Calculated properties

Compound, Space group, System, Functional, Result, observed
Cs2CaSn4, "Cmcm, no. 63", nonmagnetic calculation, r²SCAN, formation energy per atom -0.39 eV/atom, -
YbCl2, "P42/mnm, no. 136", -, r²SCAN, formation energy per atom -2.61 eV/atom, YbCl2 (Pbca): formation enthalpy -800 kJ/mol (298 K)
Li4Rh2PbAs, "I-42d, no. 122", nonmagnetic calculation, r²SCAN, formation energy per atom -0.48 eV/atom, -
PrFe2SiC, Cmcm, no spin, PBE, V/N 14.1 Å³ per atom, -
KLi2WO3F3, "Immm, no. 71", -, r2SCAN+rVV10, V/N 12.3 Å³ per atom, -
LaCo5P3, Cmcm, -, r²SCAN, V/N 13.1 Å³ per atom, -
Y2Bi4Se9, "P-3m1, no. 164", -, r2SCAN+rVV10, formation energy per atom -0.99 eV/atom, -
NaSiAsO5, "P1, no. 1", -, r²SCAN, formation energy per atom -2.09 eV/atom, -
LiSiBO4, "Pc, no. 7", -, PBE, net magnetic moment μ 0.00 μ_B/atom, -
KNa2BO3, Pmmn, -, r²SCAN, V/N 15.5 Å³ per atom, volume 13.45 Å³/atom (diffraction)
LuCu5S4, P2/m, -, HSE06, V/N 17.0 Å³ per atom, -
Os2ZrAl, Fm-3m, -, PBE, net magnetic moment μ 0.00 μ_B/atom, -
CsYb2Br5, "I4/mcm, no. 140", "gap: own, wavelength: 589, thickness: 500", "r2SCAN+rVV10 with independent particles and r2SCAN+rVV10's gap, where absorption reaches 1 per μm", E(α = 1 μm⁻¹) 1.19 eV, -
RbNi2Se2, "I4/mmm, no. 139", -, r²SCAN, maximum atomic magnetic moment μ_max 0.98 Bohr magnetons; μ_0M_s 0.26 T; absolute spin polarisation at the Fermi level 40 %; energy gain of the FM state over the most stable alternative spin configuration 4 meV per magnetic atom, -
RbZr3I6, "P-1, no. 2", -, r2SCAN+D3, V/N 35.0 Å³ per atom, -
CaNH, "Pnma, no. 62", start: HSE06, derived from G0W0@HSE06, G₀W₀ quasiparticle gap opening relative to HSE06 1.19 eV, -